formula & space group & case & theory & result & expt. \\
\hline
ZrCoAs & F-43m & -2.4% biaxial strain in the (001) plane & HSE06 hybrid DFT & computed smallest direct gap 2.775 eV; energy relative to the unstrained cell 21.69 meV/atom; mean in-plane stress, positive in tension -9.186 GPa & - \\
RbKH2Cl4 & I422 & - & DFT (PBEsol) & computed smallest direct gap 5.401 eV & - \\
AlB3As4 & R3m & - & HSE06 hybrid DFT & computed smallest direct gap 1.669 eV & - \\
SrSb2SnO6 & R3 & +4.5% uniaxial strain along [0001], other dimensions held & HSE12 & computed smallest direct gap 4.768 eV & - \\
NaCaCdP & F-43m & - & WC & computed smallest direct gap 0.173 eV & - \\
Lu2Si2O7 & C2/m & at 16 GPa & HSE06 hybrid DFT & computed smallest direct gap 6.707 eV & Lu2Si2O7 (C2/m) at ambient pressure: optical gap = 7.15 eV (10 K, exciton peak in synchrotron VUV luminescence excitation) \\
scandium aluminum nitride (ScAl4N5) & I-4m2 & - & DFT (PBEsol) & computed smallest direct gap 2.556 eV & Sc0.20Al0.80N (wurtzite, P63mc): band gap = 5.4 eV (film, optical absorption) \\
sodium indium gallium bromide (NaIn2GaBr4) & P2/m & on the lattice of NaIn2GaI4 & evGW0@PBEsol & computed smallest direct gap 3.289 eV & - \\